Within PBEsol, Al4PAsSb2 (P3m1) is found to have a V/N of 25 Å³ per atom.

Within PW91+U, cubic BaTiO3 (Pm-3m) (-0.5% uniaxial strain along [110]) is found to have a V/N of 13 Å³ per atom. When unstrained BaTiO3 (Pm-3m) is measured, the volume is 13.61 Å³/atom (diffraction).